Calculated properties

Crystal, Symmetry, experiment, Functional, Remark, Maximum zone-center phonon frequency (no LO-TO splitting) [cm⁻¹]
ZnWO4, #13, highest zone-centre phonon 906 cm⁻¹ (Raman spectroscopy), GGA-PBEsol, without LO-TO splitting, 879
A-type Gd2O3, -, "Gd2O3 (Ia-3): highest zone-centre phonon 569 cm⁻¹ (powder, Raman)", MACE-MPA-0+D3(BJ) (machine-learned potential), without LO-TO splitting, 464